[revPBE] half-Heusler YNiBi in F-43m, No. 216: V/N = 23.2 A^3/atom
[r²SCAN+SOC] Zr5CuPb3 in P63/mcm, No. 193, (0001)-plane biaxial strain: +1%: DOS within ~0.4 eV of EF = 0.741 states/eV per atom
[PBEsol] ordered Ge0.5Si0.5O2 in P21/c, No. 14, +1.5% [001] uniaxial strain, lateral dimensions fixed: average electron effective mass = 0.34 m_e
[r2SCAN] Be3CoFe8O16 in P-4m2, No. 115: total magnetic moment per atom = 1.31 μB/atom
[PET-OMat-S (machine-learned potential)] WCrB8 in C2/m, No. 12: polycrystalline shear modulus in the Voigt-Reuss-Hill approximation = 217.5 GPa, Young's modulus E in the Hill approximation = 511.2 GPa, ν_VRH = 0.175, longitudinal sound speed in the polycrystalline material = 9.117 km s⁻¹, polycrystalline transverse sound velocity = 5.722 km s⁻¹, Debye temperature from elastic constants = 935.7 K
[r²SCAN+D3(BJ)] Ga2NbSbO8 in Cm, No. 8 (remark: doubtful): reciprocal of the direction-averaged inverse hole effective mass = 6.732 m_e
[PBE] TiO2 in P3221, No. 154: lowest ω_opt(Γ) (< 0 if imaginary) = -26.47 1/cm
[HSE06] Cs2Au2Br3Cl3 in Fmm2: calculated direct band gap = 0.823 eV
[PBE] AgBiO2 in P63/mmc, No. 194 (remark: doubtful: it includes the strain energy of another functional's geometry): E_f = -0.70 eV/atom
[RPBE] Cs2PbSnBr6 in P4/m, No. 83: calculated band-gap energy = 1.46 eV
[PBEsol] CaMn2PAs in P3m1: E_f = -0.61 eV/atom
[CHGNet 0.3.0 (machine-learned potential)] Ca2PI in R-3m, No. 166, ε_[11-20] = +1.2%, uniaxial: E_strained − E_unstrained = 0.435 meV per atom, tension-positive uniaxial stress = 0.390 GPa
[PBE+D3(BJ)] HfS3 in P21/m, No. 11, ε_[001] = -2%, uniaxial: V/N = 19.6 A^3/atom
[SevenNet-l3i5 (machine-learned potential)] CoNiAl in F-43m (remark: without LO-TO splitting): highest Γ-point phonon frequency = 306 1/cm
[PBEsol] Ag2NiGeO4 in Pmm2, No. 25, (001)-plane biaxial strain: -2%: longest O–neighbour distance in the first coordination sphere = 2.001 Å, lattice strain Δd/d0 of the (001) planes = 2.799 %
[MACE-MPA-0 (machine-learned potential)] Pd3NiSi8 in Pmmm, No. 47: lowest ω_opt(Γ) (< 0 if imaginary) = -32.97 1/cm
[PBEsol] NbS2 in I41/amd, No. 141: calculated band-gap energy = 0.00 eV [expt.: NbS2 (phase not stated): band gap 0 eV (a metal, no gap)]
[LDA] AlB5N6 in Cm, +0.8% biaxial strain in the (001) plane (remark: doubtful): reciprocal of the direction-averaged inverse hole effective mass = 1.112 m_e
[Stillinger-Weber (force field)] ordered Cd0.75Hg0.25Se0.5Te0.5 in Pmm2, No. 25 (remark: without LO-TO splitting): highest Γ-point phonon frequency = 245 1/cm
[MACE-MPA-0 (machine-learned potential)] TaW2 in Fmmm, No. 69, (001)-plane biaxial strain: +2.4% (remark: without LO-TO splitting): highest Γ-point phonon frequency = 178 1/cm
[LDA] WC-type NbN, (10-10)-plane biaxial strain: -1.2%: DOS within ~0.2 eV of EF = 0.126 states/eV per atom
[HSE06] Bi6SSe2Te6, two-dimensional crystal: calculated direct band gap = 1.719 eV
[LDA] rutile WO2 (remark: doubtful: it includes the strain energy of another functional's geometry): E_f = -2.29 eV/atom [expt.: WO2 (P21/c): formation enthalpy -589.9 kJ/mol]
[PBEsol] zinc-blende CdS in F-43m, -1.5% biaxial strain in the (110) plane, other dimensions held: calculated direct band gap = 1.046 eV [expt.: unstrained CdS (sphalerite, F-43m): band gap 2.42 eV (298 K)]
[WC] HfSi4C5 in I-4m2, No. 119: calculated band-gap energy = 0.53 eV
[SevenNet-l3i5+D3(BJ) (machine-learned potential)] ordered In0.5Ga0.5Se in R3m, No. 160, ε_[11-20] = +3.6%, uniaxial: E_strained − E_unstrained = 4.947 meV per atom, tension-positive uniaxial stress = 1.624 GPa
[PBEsol] MnTe in P63/mmc, No. 194, (11-20)-plane biaxial strain: +1.5%: length of lattice vector a = 4.023 Å, crystal density = 6.915 g cm⁻³, mean nearest-neighbour (NN) spacing = 2.791 Å, minimum first-shell coordination distance d_min of Te = 2.791 Å, longest Te–neighbour distance in the first coordination sphere = 2.815 Å, lattice strain Δd/d0 of the (11-20) planes = -0.999 % [expt.: unstrained MnTe (B8, P63/mmc): a = 4.144, c = 6.703 Å; unstrained MnTe (α, NiAs type, P63/mmc): density 6.14 g/cm³ (from older lattice constants, X-ray lattice constants)]
[PBEsol] TaMo3C4 in Pm-3m: E_f = -0.11 eV/atom
[HSE06@PBE] SeI in Aea2: calculated band-gap energy = 1.74 eV
[HSE03] In2AlP3 in I-4m2, No. 119: calculated direct band gap = 1.799 eV
[PBEsol] CuTaS3 in Amm2, No. 38: DOS within ~0.2 eV of EF = 0.411 states/eV per atom
[PBEsol] YPtAl in P-62m (remark: doubtful): DOS within ~0.2 eV of EF = 0.727 states/eV per atom